HSE06@PBE gives the (0001) alpha-gallium oxide surface [R-3c] (11.2 Å film) an ionization potential of 7.93 eV.
In experiments on Ta2C (P-3m1), a = 3.103, c = 4.938 Å (experimental value quoted from Bowman). DFT (PBEsol) predicts that anti-CdI2-type tantalum hemicarbide has a lattice constant a of 3.096 Å and a lattice constant c of 4.926 Å.
revPBE predicts that Cuᵢ[0] in trigonal PbSi₅C₆ [P3m1] (36-atom cell, from the pure elements) (remark: doubtful: it includes the strain energy of another functional's geometry) has a formation energy of 5.25 eV.
DFT (PBEsol) predicts that monoclinic HfTi₂N₃ [P2/m] has a density of states within about 0.4 eV of the Fermi level of 0.412 states/eV per atom.
PET-OMAD-S (machine-learned potential) gives the (110) tetragonal NaScPd₂ surface [P4/mmm] (9.1 Å film) a surface energy of 0.92 J/m2.
DFT (PBEsol) gives Sb_{Mo} in a sheet of TaMoS₄ (16.7% Sb) a density of states within about 0.4 eV of the Fermi level of 0.321 states/eV per atom.
r2SCAN meta-GGA gives Ta substituting for Nb in K2NbBiO6 [Fm-3m] (1 in 4) a calculated widest gap near the Fermi level of 0.878 eV and a calculated gap between filled and empty levels of 0.341 eV.
DFT (PBEsol) gives In3SbBi2 [P3m1] a density of states within about 0.4 eV of the Fermi level of 0.101 states/eV per atom.
r2SCAN meta-GGA predicts that a 2D form of monoclinic SbBr₃ (antimony tribromide) [C2/m] (1 layer) has an electron affinity of 4.13 eV.
DFT (PBEsol) predicts that the (010) monoclinic ordered Si₁.₅Ge₀.₅C surface [Cc] (10.1 Å film) has a mean distance to the nearest neighbour of 1.947 Å, a distance between the film's outermost nuclei of 9.496 Å and a shortest distance between two atoms of 1.783 Å.
PBE+D3(BJ) gives a 2D form of monoclinic BiSbTe₃ [Cm] (2 layers) a mean distance to the nearest neighbour of 3.045 Å, a height between the outermost atoms of 17.72 Å and a mean spacing of the layers of 10.13 Å.
DFT (PBEsol) gives the (010) orthorhombic ordered In₀.₅Ga₀.₅N surface [Pmc2₁] (11.7 Å film) a mean distance to the nearest neighbour of 1.978 Å, a distance between the film's outermost nuclei of 9.578 Å and a shortest distance between two atoms of 1.932 Å.
DFT-LDA gives Au_{Pt} (next to 8 Co and 4 Mn) in tetragonal Mn₃Co₃Pt₂ [P4mm] (25% Au) (remark: not the ground state) a density of states within about 0.4 eV of the Fermi level of 1.389 states/eV per atom, a spin polarisation near the Fermi level of -21.61 %, a net spin moment of the cell of 30.59 μB and a largest spin moment on one atom of 3.234 μB.
EAM (force field) predicts that CoCu2 [I4/mmm] has a volume of 11.6 Å³/atom.
DFT (PBE) predicts that N_{Al}[0] (site 2 of 2) in orthorhombic GaAl₂N₃ [Cmc2₁] (24-atom cell) has a net spin moment of the cell of 0.001 μB and a largest spin moment on one atom of 0.164 μB.
rigid-ion Morse (force field) gives orthorhombic ordered Mg₀.₅Zn₀.₅O [Cmmm] a volume of 12.4 Å³/atom.
LDA+SOC predicts that the (001) surface of rock-salt LaP [Fm-3m] (12.0 Å film) has a work function of 3.94 eV.
rev-vdW-DF2 gives monoclinic MoReS₂Se₂ [Cm] a density of states within about 0.2 eV of the Fermi level of 0.444 states/eV per atom.
DFT (PBE) predicts that a (001)-oriented surface of cubic MnS₂ (manganese disulfide) [Pa-3] (5.4 Å film) has an ionization potential of 4.67 eV.
DFT (PBEsol) predicts that the (110) surface of RuRhAl2 [P4/mmm] (4.2 Å film) has a density of states within about 0.2 eV of the Fermi level of 1.005 states/eV per atom.
PW91 predicts that hexagonal Ni₂As [P-62m] has a density of states within about 0.4 eV of the Fermi level of 0.610 states/eV per atom.
WC gives the (001) cubic PbBi surface [Fm-3m] (9.6 Å film) a calculated band gap of 0.00 eV.
r2SCAN meta-GGA gives the (100) tetragonal LaPd₂Sb₂ surface [P4/nmm] (4.6 Å film) a work function of 4.33 eV.
PW91 predicts that the (100) orthorhombic CoPtSi₂ surface [Pmn2₁] (8.6 Å film) has a work function of 4.68 eV.